Simulation summary

- hexagonal UPt3 (10-10), 9.8 Å thick layer: MVS magnetization M 0.56 μB/atom
- rhombohedral W7Cr6 (10-11) (space group R-3m), 4.1 Å thick layer: HSE06 hybrid DFT magnetization M 1.44 μB/atom
- monoclinic BaPdMnGa (space group Cm): DFT-LDA magnetization M 0.84 μB/atom
- trigonal Ba3FeSb2O6 (space group P-3m1): HSE06 hybrid DFT (remark: not the ground state) magnetization M 0.30 μB/atom
- rhombohedral Sr2FeAuO6 (11-20) (space group R-3), 8.4 Å thick layer: HSEsol (remark: not the ground state) magnetization M 0.30 μB/atom
- Y2CoMnO6 (space group P21/c), (010) surface, 5.6 Å film: HSE12s magnetization M 0.60 μB/atom
- tetragonal UCuBi2 (100) (space group P4/nmm), 4.5 Å thick layer: DFT-LDA (remark: not the ground state) magnetization M 0.45 μB/atom
- Sc5Cu4Al, (101)-oriented film, approximately 13 Å thick, {510} in cubic notation, with palladium replacing the outermost copper: r2SCAN meta-GGA magnetization M 0.07 μB/atom
- GdCu, (110) film, about 12 Å thick, with Ag for the outermost Cu: r2SCAN meta-GGA magnetization M 3.83 μB/atom
- tetragonal CrPt5 (space group P4/mmm): r2SCAN+rVV10 magnetization M 0.40 μB/atom
- orthorhombic Mn2FeSn (space group Cmcm): OFR2 magnetization M 1.31 μB/atom [experiment: Mn2FeSn (alloy, P63/mmc): saturation moment per atom = 1.045 μB (5 K, neutron powder diffraction)]
- MnNiSn (space group F-43m), (110) surface, 10.2 Å film: r2SCAN meta-GGA magnetization M 1.35 μB/atom
- tetragonal LaTiGe (space group P4/nmm): r2SCAN meta-GGA (remark: doubtful) magnetization M 0.14 μB/atom
- monoclinic Fe5Pd7 (100) (space group C2/m), 6.6 Å thick layer: r2SCAN+rVV10 magnetization M 1.55 μB/atom
- monoclinic VSnS4 (001) (space group P21/c), 9.3 Å thick layer: HSE06 hybrid DFT magnetization M 0.21 μB/atom
- CeAl2Ge2 (space group P-3m1): HSE12s magnetization M 0.25 μB/atom
- monoclinic ordered Zr0.5Ti0.5I2.5Br0.5 (space group Cm): rev-vdW-DF2 (remark: doubtful: the k-mesh, or the interpolation on it, may be too coarse) magnetization M 0.10 μB/atom
- IrCo7Ni2 (space group C2/m), (100) surface, 12.5 Å film: HISS magnetization M 1.72 μB/atom
- cubic FeCoPt6 (space group Fm-3m): r2SCAN+rVV10 magnetization M 0.93 μB/atom
- hexagonal CoCu2 (space group P-6m2): HSE06 hybrid DFT magnetization M 0.63 μB/atom
- rhombohedral Ru2Ni2Cu3 (11-20) (space group R3m), 6.4 Å thick layer: HISS magnetization M 0.69 μB/atom
- monoclinic Co3Ni8 (space group C2/m): DFT (PBEsol) magnetization M 0.92 μB/atom
- triclinic MnIr2Ni6 (space group P-1): DFT-LDA (remark: not the ground state) magnetization M 0.32 μB/atom
- tetragonal ordered NaMo0.5W0.5In2F6 (space group I4/mmm): DFT-LDA magnetization M 0.01 μB/atom